Simulation summary

formula, space group, case, functional, result, lab value
Bi4As2Se3, "P-3m1, trigonal", -1.5% uniaxial strain parallel to [1-100], r2SCANh, calculated minimum direct energy gap 0.936 eV, -
XeF2, "I4/mmm, tetragonal", -, r2SCANh, calculated minimum direct energy gap 4.504 eV, -
Na2SrO2, "P-3m1, trigonal", -, hybrid DFT (HSE06), calculated minimum direct energy gap 4.239 eV, -
kesterite-type Cu2ZnGeS4, -, -2% uniaxial strain parallel to [110], DFT (PBEsol), calculated minimum direct energy gap 0.642 eV, "unstrained Cu2ZnGeS4 (kesterite, I-4): band gap 1.85 eV (direct)"
ZrGeO4, "Cmmm, orthorhombic", -, PBE0, calculated minimum direct energy gap 3.624 eV, -
BeHg3Te3S, R3m, -, HISS+SOC, calculated minimum direct energy gap 1.040 eV, -
ordered Ga0.75Al0.25Se0.75S0.25, "P3m1, trigonal", -0.75% (0001) biaxial strain, DFT-LDA, calculated minimum direct energy gap 1.304 eV, -
ordered NaI1.5Br0.5, "C2/m, monoclinic", -, DFT (PBEsol), calculated minimum direct energy gap 1.554 eV, -
alpha-PbO, -, "+2.25% shear, axes [100] and [001]", LDA (VWN), calculated minimum direct energy gap 2.215 eV, "unstrained PbO (P4/nmm): smallest direct gap 2.84 eV (300 K, optical absorption)"
C2H6N10S2, P-1, "+1% biaxial strain in the (001) plane, other dimensions held", r2SCAN+D4, calculated minimum direct energy gap 2.640 eV, -
NaCdI3, R-3, "+2% biaxial strain in the (0001) plane, other dimensions held", DFT (PBEsol), calculated minimum direct energy gap 2.300 eV, -
CdGeIn2O5, P3m1, on the lattice of CdGeGa2O5, DFT-LDA, calculated minimum direct energy gap 1.175 eV, -
C2N4O4Te3, "C2/c, monoclinic", "[010] axis strained by +2.4%, remaining dimensions unchanged", HSE06+D3, calculated minimum direct energy gap 1.414 eV; strain energy 0.762 meV atom⁻¹; uniaxial stress σ (positive in tension) 0.711 GPa, -
CSe2, "P4_2/mnm, tetragonal", -, DD-r2SCANH, calculated minimum direct energy gap 4.609 eV, -
ScSb3Se4Te2, Cm, -, HSE06+D3(BJ), calculated minimum direct energy gap 0.923 eV, -
MgLu2SiSe6, "R-3, rhombohedral", -, r2SCAN+D3(BJ), calculated minimum direct energy gap 1.039 eV, -
BaSr2Mg3O6, "C2, monoclinic", -, DFT-LDA, calculated minimum direct energy gap 3.174 eV, -
C4H5N3O5, P-1, at 3 GPa, HSE06+D3(BJ), calculated minimum direct energy gap 3.542 eV, -
AgYS2O8, C2/m, -, DFT (PBEsol), calculated minimum direct energy gap 3.820 eV, -
Cs4HgP2, R-3m, -, DFT-LDA, calculated minimum direct energy gap 0.854 eV, -
ordered Mg0.5Hg0.5Te, "Pmn2_1, orthorhombic", -0.75% uniaxial strain parallel to [010], TPSSh, calculated minimum direct energy gap 1.300 eV, -
HZn2PSe5, P-1, -, HSE06@PBE, calculated minimum direct energy gap 2.736 eV, -
YWN3, "C2/c, monoclinic", -, DD-r2SCANH, calculated minimum direct energy gap 3.833 eV, -
ordered SnSe0.5Te0.5, -, "2D sheet, biaxial strain ε_∥ = +1%", evGW0@r2SCAN, calculated minimum direct energy gap 1.864 eV, -